According to MS2, inverse Heusler Ti2CoGa (remark: doubtful) has a theoretical band gap of 0.00 eV.
At the r²SCAN level, rhombohedral InAg2Sb in R-3m shows a density of states within about 0.2 eV of the Fermi level of 0.352 states/eV per atom and a mean Fermi velocity of 8.794 10⁵ m/s.
At the B1WC level, monoclinic Ag2AuGaF6 in C2/m shows a theoretical smallest direct gap of 2.732 eV.
At the r²SCAN level, tetragonal NbW3 in P4/mmm shows a density of states within about 0.2 eV of the Fermi level of 0.356 states/eV per atom, a mean Fermi velocity of 8.121 10⁵ m/s, a shear modulus (Hill average) of 125.4 GPa, a Young's modulus (Hill average) of 327.7 GPa, an energy relative to the Fm-3m structure of 8.71 meV/atom and a Poisson's ratio (Hill average) of 0.307.
According to HSE, tetragonal BeAg2SnO4 in I-4 has a theoretical band gap of 1.45 eV.
According to HSE, AgAu2Cu9 in P-3m1 has a density of states within about 0.4 eV of the Fermi level of 0.205 states/eV per atom.
At the MACE-MPA-0 (machine-learned potential) level, tetragonal ZrAgIn2 in P4/mmm shows a bulk modulus of 87 GPa.
At the B3LYP level, Ga4AlP2As3 in R3m shows a theoretical band gap of 2.10 eV.
According to r²SCAN, monoclinic Rb2H2Te in C2/c (+0.8% biaxial strain in the (100) plane) has a volume of 31.4 Å³/atom.
At the PET-OMat-S+D3(BJ) (machine-learned potential) level, orthorhombic CsKAgSb in Ama2 shows a bulk modulus of 17 GPa.
According to r²SCAN, monoclinic lutetium oxyfluoride has a lowest optical phonon at the zone centre (negative if imaginary) of 71.98 cm⁻¹, a mean electronic relative permittivity of 3.141 and a long-wavelength refractive index (mean over directions) of 1.772.
According to r²SCAN, alpha-AgGaO2 in R-3m (-1% uniaxial strain along [11-20]) has an energy relative to the unstrained cell of 0.837 meV/atom and a uniaxial stress, positive in tension of -2.264 GPa.
At the r²SCAN level, NbAuAl2 in P4/mmm (+1% biaxial strain in the (100) plane) shows a density of states within about 0.2 eV of the Fermi level of 0.309 states/eV per atom, a mean Fermi velocity of 5.132 10⁵ m/s, an energy relative to the unstrained cell of 2.307 meV/atom and a mean in-plane stress, positive in tension of 2.249 GPa.
According to r²SCAN, orthorhombic Cs3Br2Cl in Cmcm has a static dielectric constant of 5.4.
According to r²SCAN+SOC, hexagonal W3Mo2C5 in P-6m2 has a volume of 10.4 Å³/atom.
Experimentally, Cu2ZnSnS4 (I-4) has a highest zone-centre phonon of 352 cm⁻¹ (single crystal, polarised Raman scattering). At the PET-OMAD-S (machine-learned potential) level, Cu2ZnSnS4 in I-42m (remark: without LO-TO splitting) shows a highest zone-center phonon of 339 cm-1.
At the B3PW91 level, trigonal CaMg2P2 in P-3m1 (-2.4% uniaxial strain along [0001]) shows a volume of 21.3 Å³/atom.
At the WC level, trigonal Si7Ge9 in P3m1 (+2.4% uniaxial strain along [0001]) shows a volume of 22.0 Å³/atom.
According to EAM (force field), orthorhombic TiPdAg2 in Pmmn has a bulk modulus of 129 GPa.
According to PET-OMAD-S (machine-learned potential), Zn4S3Te in R3m (remark: without LO-TO splitting) has a highest zone-center phonon of 336 cm-1.
According to r²SCAN, AgCuIn2Se2S2 in P1 has a hole mass (harmonic mean over directions) of 0.236 m_e, a highest zone-centre vibration of the computed cell of 304.9 cm⁻¹ and an energy of mixing from AgCuIn2Se4 and AgCuIn2S4 in the I-4 structure of 1.584 meV/atom.
According to r²SCAN, orthorhombic WAl2 in Cmcm has a lowest optical phonon at the zone centre (negative if imaginary) of 129.1 cm⁻¹.
At the r²SCAN level, tetragonal Ta2WMo in P4/mmm shows a resistivity from phonons at 300 K (in the basal plane) of 6.267 μΩ cm, a resistivity from phonons at 300 K (along c) of 6.563 μΩ cm, an electron-phonon coupling constant λ of 0.432 and an electrons' mean free path at 300 K of 12.21 nm.
At the HSE level, orthorhombic NbV2Mn3Al6 in Imm2 shows a formation energy of 0.15 eV/atom.